| Compound | Symmetry | Case | Method | Volume [Å³ per atom] | observed |
|---|---|---|---|---|---|
| Mg2Hg2ZnSe5 | R3m | - | r²SCAN+D4 | 26.5 | - |
| Sn3S2Se4 | P3m1 | -0.5% uniaxial strain along [0001] | HSE06+D3(BJ) | 23.6 | - |
| RhPt2Zn | I-4m2 | - | rev-vdW-DF2 | 14.6 | - |
| ZnSiN2 | R3m | -1.5% biaxial strain in the (10-10) plane | PET-OMat-S+D3(BJ) (machine-learned potential) | 10.3 | - |
| Bi2Sb2SeTe5 | C2/m | - | r²SCAN+D4 | 33.4 | - |
| Nb3Pd | Cmmm | - | LDA | 16.2 | - |
| MgZrPtAg | F-43m | - | HSE06 | 18.0 | - |
| CuAu-ordered CuInS2 | P-4m2 | -1% biaxial strain in the (001) plane | BEEF-vdW | 22.1 | unstrained CuInS2 (I-42d): volume 21.22 Å³/atom (diffraction) |